## GeLi2O6Te (R3)
r2SCAN results
enthalpy of formation: -1.68 eV/atom

## Li-Ta-Os-Al compound Li2Ta3Os2Al (Pn-3m)
PBE results
enthalpy of formation: -0.22 eV/atom

## RbEuO2 (rubidium europium oxide) (R-3m)
r²SCAN+rVV10 results
enthalpy of formation: -2.59 eV/atom

## rocksalt HgTe
r²SCAN+D4 results
enthalpy of formation: -0.06 eV/atom
measured: HgTe (F-43m): formation enthalpy -33.9 kJ/mol (298 K)

## BeCl2 (P21/c)
r²SCAN+rVV10 results
enthalpy of formation: -1.68 eV/atom
measured: BeCl2 (phase not stated): formation enthalpy -511.7 kJ/mol (298 K)

## CsPdBr3 (Pm-3m)
r²SCAN+rVV10 results
enthalpy of formation: -1.12 eV/atom

## AgVF8 (silver vanadium fluoride) (P-1)
r²SCAN+U results
enthalpy of formation: -2.07 eV/atom

## MnO4P (C2/c)
r²SCAN+U results
enthalpy of formation: -2.34 eV/atom

## BCa3N4Sc (C2/m)
r2SCAN results
enthalpy of formation: -1.43 eV/atom

## Al2O8PV (I-4)
r²SCAN+U results
enthalpy of formation: -2.85 eV/atom

## RbCuMnF6 (rubidium copper manganese fluoride) (C2/m)
r²SCAN+U results
enthalpy of formation: -2.58 eV/atom

## CsLiMoO4 (F-43m)
r²SCAN+rVV10 results
enthalpy of formation: -2.25 eV/atom

## AuCl (gold chloride) (I41/amd)
r²SCAN+D4 results
enthalpy of formation: -0.32 eV/atom
measured: formation enthalpy -35 kJ/mol (298 K, thermochemical tables)

## Ni3OsO6 (nickel osmium oxide) (R3)
r²SCAN+U results
enthalpy of formation: -1.19 eV/atom

## Gd2FeOs3 (R-3m)
r2SCAN results
enthalpy of formation: -0.23 eV/atom

## Cu2NiO3 (copper nickel oxide) (C2/m)
r2SCAN results
enthalpy of formation: -0.84 eV/atom